DFT results

compound; symmetry; system; theory; remark; result; measured
Al₂B₄As₃PSb₂; Cm; -3% uniaxial strain along [010]; DFT-LDA; doubtful: the gap is so narrow that the bands may be crossed or inverted; calculated E_g (direct) 0.310 eV; -
CaSnTi₂O₆; P4mm; -; r2SCAN meta-GGA; doubtful; calculated E_g (direct) 2.545 eV; -
W3MoO12; Pmm2; -0.5% biaxial strain in the (010) plane; HSE06@PBE; -; calculated E_g (direct) 2.001 eV; -
Ta₂O₅ (tantalum pentoxide); C2/m; -2.25% biaxial strain in the (010) plane; HSE06 hybrid DFT; -; "calculated E_g (direct) 4.864 eV; hole effective mass (harmonic mean over directions) 1.233 m₀"; unstrained Ta2O5 (Amm2): band gap = 4.0 eV (powder, diffuse reflectance)
C3HClTe3; P21/c; -; DD-r2SCANH; -; calculated E_g (direct) 1.879 eV; -
Mg₃Hg₄Se₇; R3m; R3m order with 29% unlike pairs; HSE06 hybrid DFT; -; "calculated E_g (direct) 0.623 eV; total energy with respect to the R3m configuration with 14% unlike-atom pairs 0.869 meV atom⁻¹"; -
NaCl (sodium chloride); R3m; -; HSE06 hybrid DFT; -; calculated E_g (direct) 6.228 eV; NaCl (Fm-3m): band gap = 8.97 eV
Ca₂GeO₄ (calcium orthogermanate); Ama2; on the lattice of Sr2GeO4; HSE06 hybrid DFT; -; calculated E_g (direct) 4.586 eV; -
urea phase IV (CH₄N₂O); -; at 2 GPa; HSE06+D3(BJ); -; "calculated E_g (direct) 7.312 eV; hole effective mass (harmonic mean over directions) 3.299 m₀"; -
C₂₈H₂₄N₂O₄S₄; P1̄; at 1 GPa; DFT-LDA; -; calculated E_g (direct) 1.244 eV; -
Ga₃Se₂S; P3m1; -0.75% biaxial strain in the (0001) plane; DD-RSH-CAM; -; calculated E_g (direct) 2.413 eV; -
C2As2F12N2Te4; P21/c; at 1 GPa; r2SCAN+D4; -; calculated E_g (direct) 1.656 eV; -